Simulation summary

[DFT (PBE)] CrGeTe2 in P-3m1: lattice constant a = 4.161 Å, lattice constant c = 6.795 Å, density = 6.189 g/cm³, mean distance to the nearest neighbour = 2.900 Å, shortest distance between two atoms = 2.855 Å
[DFT (PBEsol)] ZnAl₂ in P3̄m1, neutral carbon interstitial, 24-atom supercell: largest shift of a host atom = 0.088 Å
[AM05] rock-salt tin monoselenide in Fm3̄m: volume = 26.4 Å³ per atom; vs measured: volume = 27.27 Å³/atom (diffraction)
[PBE+D3(BJ)] Al₂PAs in R3m: volume = 21.5 Å³ per atom
[PBEsol+D3(BJ)] Mg (magnesium) in Fm3̄m, (311) face, 6.8 Å thick: density of states within about 0.2 eV of the Fermi level = 0.525 states/eV per atom
[DFT (PBEsol)] CsPbBr2Cl in P4/mmm: bulk modulus = 23 GPa
[DFT (PBE)] ReRh, slab cut parallel to the (110) plane, around 10 Å thick, {100} surface in the parent cubic setting, substitutional Pt on the outermost Rh sites: mean distance to the nearest neighbour = 2.626 Å, height between the outermost atoms = 7.585 Å, distance from a replaced site to the nearest atom of the rest of the film = 2.649 Å
[DFT (PBEsol)] L21 Co₂MnSi, (110) face, 3.9 Å thick: density of states within about 0.2 eV of the Fermi level = 0.899 states/eV per atom, spin polarisation near the Fermi level = 9.12 %, largest spin moment on one atom = 3.287 μB
[HSE06@PBE] BaPbZr₂O₆ in Amm2, neutral lead self-interstitial, 30-atom supercell: calculated widest gap near the Fermi level = 1.361 eV, calculated gap between filled and empty levels = 0.682 eV
[r2SCAN+D4] InSb3S6 in Cm, neutral S-on-Sb antisite (site 2 of 3), 30-atom cell, from the pure elements (remark: doubtful: it includes the strain energy of another functional's geometry): formation energy = 1.51 eV
[DFT (r2SCAN)] TaAs (tantalum arsenide) in I4₁md: lattice constant a = 3.442 Å, lattice constant c = 11.75 Å, density = 12.21 g/cm³, mean distance to the nearest neighbour = 2.613 Å, shortest distance between two atoms = 2.613 Å; vs measured: a = 3.438, c = 11.648 Å (tetragonal I4_1md, 300 K, synchrotron powder XRD)
[MACE-MPA-0 (machine-learned potential)] TiGaSb in Fdd2, (100) face, 5.3 Å thick: surface energy = 0.61 J/m²
[DFT-LDA] PdZnAl4 in R-3m: density of states within about 0.4 eV of the Fermi level = 0.305 states/eV per atom
[DFT (PBEsol)] InGaAl₂N₄ in I4̄, (100) face, 11.4 Å thick: mean distance to the nearest neighbour = 1.882 Å, distance between the film's outermost nuclei = 10.61 Å, shortest distance between two atoms = 1.465 Å
[hybrid DFT (HSE06)] LiAg₂Br₃ in Cmmm, (010) face, 8.4 Å thick: ionization energy = 5.78 eV
[GFN1-xTB (tight binding)] Ge2SiC in P3m1, Sb substituting for Ge (next to 1 C), 1 in 18: density of states within about 0.4 eV of the Fermi level = 0.205 states/eV per atom
[DFT (PBEsol)] fluorite-type CoSi2 in Fm-3m, (111) surface, 15.3 Å film: density of states within about 0.2 eV of the Fermi level = 0.466 states/eV per atom
[LAK] Zr₂InC MAX phase in P6₃/mmc, nitrogen atom occupying a carbon lattice site, substituted fraction x = 1/8 (remark: doubtful: it includes the strain energy of another functional's geometry): substitution energy = -1.64 eV
[PET-MAD-S 1.6+D3(BJ) (machine-learned potential)] B11SiAs2 in C2/m, close pair (remark: doubtful: the cell, or its vacuum, may be too small for this result): interaction energy of the pair (negative for attraction) = 1.926 eV
[DFT-LDA] ScYAlN₃ in P3m1, (112̄0) face, 9.5 Å thick: ionization energy = 3.43 eV
[DFT-LDA] NbWTe₄ in Pmn2₁, 2D slab, 4L: density of states within about 0.2 eV of the Fermi level = 0.393 states/eV per atom
[AM05] TiNiSi4 in R-3m, Al substituting for Si (7-fold site), 1 in 16 (remark: doubtful: it includes the strain energy of another functional's geometry): substitution energy = 0.45 eV
[DFT-LDA] magnesium aluminate spinel, neutral aluminum vacancy, 28-atom supercell (remark: doubtful): calculated widest gap near the Fermi level = 4.721 eV
[DFT (PBEsol)] HgGeSe₂ in Pmn2₁, (100) face, 7.8 Å thick (remark: doubtful): calculated band gap = 0.49 eV
[DFT (PBEsol)] Hf2Zr2C3N in R-3m, Pb substituting for Hf, 1 in 8: substitution energy = 7.60 eV
[DFT (PBEsol)] Pt₂GeSi in Pmc2₁, (010) face, 18.0 Å thick: work function = 4.71 eV
[r2SCAN+rVV10] PtCu₃ in C2/m, (010) face, 6.8 Å thick (remark: doubtful: it includes the strain energy of another functional's geometry): surface energy = 2.17 J/m²
[DFT (r2SCAN)] Ti₂Ni₂In in P4₂/mnm, (100) face, 13.7 Å thick: work function = 3.81 eV
[DFT (PBEsol)] delta-tungsten mononitride in P6̄m2, (112̄0) face, 8.5 Å thick: surface energy = 2.02 J/m²
[DFT (r2SCAN)] CdZnPbO₄ in Pmma: calculated band gap = 0.35 eV
[DFT-LDA] CuGaS₂ (copper gallium sulfide) in Pmn2₁, arsenic atom occupying a sulfur lattice site (next to 1 Cu and 3 Ga), substituted fraction x = 1/16 (remark: doubtful): density of states within about 0.4 eV of the Fermi level = 0.122 states/eV per atom
[DFT (r2SCAN)] NiAs-type NiBi in P63/mmc, (11-20) surface, 6.2 Å film: surface energy = 0.90 J/m²